Calculated properties

r²SCAN+rVV10 gives Mg2HfSe4 (space group Fd-3m, #227) a volume per atom of 24.5 Å³ per atom.
r²SCAN+rVV10 predicts that Rb2AgPS4 (space group P-1, #2) has a volume per atom of 26.6 Å³ per atom.
r2SCAN predicts that Mg6RhO8 (space group Fm-3m, #225) has a volume per atom of 10.0 Å³ per atom.
r2SCAN gives Li7NiN2 (space group P3m1) a volume per atom of 12.3 Å³ per atom.
PBE gives MgNiSi2 (space group Cmcm, #63) a volume per atom of 14.3 Å³ per atom.
r2SCAN gives LuPd2Al (space group Pnma) a volume per atom of 17.7 Å³ per atom.
r²SCAN+rVV10 predicts that PbO2 (space group Pnma, #62) has a volume per atom of 14.0 Å³ per atom. Experimentally, PbO2 (P42/mnm) has a volume of 13.88 Å³/atom (diffraction).
r2SCAN gives Li2LaAs (space group Cmcm, #63) a volume per atom of 27.4 Å³ per atom.
r²SCAN+rVV10 gives CsAlGe3O8 (space group P-1, #2) a volume per atom of 12.2 Å³ per atom.
HSEsol gives SrH2 (space group R-3m, #166) a volume per atom of 15.6 Å³ per atom. Measurements on SrH2 (Pnma) find a volume of 14.93 Å³/atom (293 K, diffraction).
r²SCAN+rVV10 predicts that KInZr2O6 (space group R-3, #148) has a volume per atom of 17.2 Å³ per atom.
PBE predicts that CsSrBrCl2 (space group Pnma, #62) has a volume per atom of 37.0 Å³ per atom.
r2SCAN gives Pb2PdGe2O7 (space group C2/c, #15) a volume per atom of 15.6 Å³ per atom.
r²SCAN+rVV10 gives Ca2MnWO6 (space group P21/c) a volume per atom of 11.8 Å³ per atom.
r²SCANh predicts that Ba2Hf3O8 (space group Cmmm, #65) has a volume per atom of 14.2 Å³ per atom.
PBE gives TlOCN (space group Ima2) a volume per atom of 19.5 Å³ per atom.
r2SCAN gives K2CuAlSb2 (space group Ibam, #72) a volume per atom of 28.2 Å³ per atom.
r²SCAN+rVV10 gives LuInS3 (space group P6_3mc, #186) a volume per atom of 24.6 Å³ per atom.
r2SCAN predicts that BeSiO3 (space group R-3c) has a volume per atom of 7.3 Å³ per atom.
r²SCANh predicts that InAsO4 (space group Cmcm, #63) has a volume per atom of 13.0 Å³ per atom.
r²SCANh gives KSc(CO3)2 (space group P-6, #174) a volume per atom of 12.9 Å³ per atom.
r²SCAN+U gives Föppl-structure Li2O2 a volume per atom of 8.0 Å³ per atom. In experiments on it, the volume is 8.37 Å³/atom (diffraction).
PBE gives RbPbBr3 (space group Pnma) a volume per atom of 38.0 Å³ per atom.
PBE gives SrCuAl2Si (space group P4/nmm, #129) a volume per atom of 19.5 Å³ per atom.